DFT results

| compound | space group | system | functional | remark | result | experiment |
|---|---|---|---|---|---|---|
| ordered Sn₀.₅Ge₀.₅O₂ | Cmmm | - | TPSS | doubtful: it includes the strain energy of another functional's geometry | formation energy from the elements -1.70 eV atom⁻¹ | - |
| Pb₂SnS₂Se(112̄0) surface | P3m1 | 8.5 Å film | HSE06@PBE | - | calculated band-gap energy 1.57 eV | - |
| ordered W₀.₂₅Mo₀.₇₅S₀.₂₅Te₁.₇₅ | Pm | neutral Te vacancy (VTe) (site 4 of 7), 48-atom cell, from the pure elements | r2SCAN meta-GGA | doubtful: it includes the strain energy of another functional's geometry | formation enthalpy 2.35 eV | - |
| Li₂AgCl₃(0 1 0) surface | Immm | 5.2 Å film | HSE06 hybrid DFT | - | conduction band minimum below the vacuum level 2.28 eV | - |
| NiPtMn2 | I4/mmm | - | DFT (PBEsol) | not the ground state; doubtful: it includes the strain energy of another functional's geometry | enthalpy of mixing ΔH_mix from the P4/mmm end members NiMn and PtMn 10.27 meV per atom | - |
| SnSTe | P3m1 | - | r²SCAN+D3(BJ) | - | unit-cell edge length a 3.886 Å; c lattice constant 12.56 Å; ρ 5.628 g cm⁻³; average nearest-neighbour interatomic distance 2.728 Å; average layer-to-layer distance 6.280 Å | - |
| ordered LiTa₀.₅Nb₀.₅O₃ | R3̄ | - | MACE-MPA-0+D3(BJ) (machine-learned potential) | - | VRH shear modulus G 96.50 GPa; Hill-averaged Young's modulus 237.5 GPa; second-order elastic constant C11 275.2 GPa; second-order elastic constant C12 61.57 GPa; second-order elastic constant C13 98.93 GPa; second-order elastic constant C33 253.2 GPa | - |
| Cd₂HgS₂Se(112̄0) surface | P3m1 | 6.4 Å film | DFT (PBE) | - | surface energy per unit area 0.28 J m-2 | - |
| beta-Si3N4 | P63/m | (0001) surface, 5.9 Å film | PBE+D3(BJ) | - | ionization energy 6.35 eV | - |
| Cd₂HgSSe₂ | Imm2 | - | Stillinger-Weber (force field) | - | bulk modulus 57 GPa | - |
| HfZrN2 | P-3m1 | neutral N vacancy (next to 6 Zr), 32-atom cell, from the pure elements | DFT-LDA | - | formation enthalpy 4.23 eV | - |
| ordered TaGa₀.₅Al₀.₅(1 1 0) surface | Pmmm | 4.6 Å film | SevenNet-0 (machine-learned potential) | - | surface energy per unit area 1.58 J m-2 | - |
| Cu2O | Pn-3m | neutral F interstitial, 24-atom cell, O-rich | r²SCAN+D3(BJ) | doubtful: it includes the strain energy of another functional's geometry | formation enthalpy -2.09 eV | - |
| Nb4TiN5 | I4/mmm | - | DFT (PBE) | - | unit-cell edge length a 3.095 Å; c lattice constant 22.11 Å; ρ 7.677 g cm⁻³; average nearest-neighbour interatomic distance 2.157 Å; shortest interatomic distance d_min 2.064 Å | - |
| Sb₂Se₂Te | - | Si at the Sb position (SiSb) (next to 6 Se) in a sheet, under -1.6% of biaxial strain in its plane, 12.5% Si | DFT-LDA | - | vertical distance between the top and bottom atoms 6.973 Å; average bond length at the dopant site (6 nearest neighbors) 2.620 Å; per-atom area change ΔA/A_0 0.000 % | - |
| BaN₂ | C2/c | - | r2SCAN meta-GGA | - | mean atomic volume 18.4 Å3/atom | volume = 18.37 Å³/atom (295 K, diffraction) |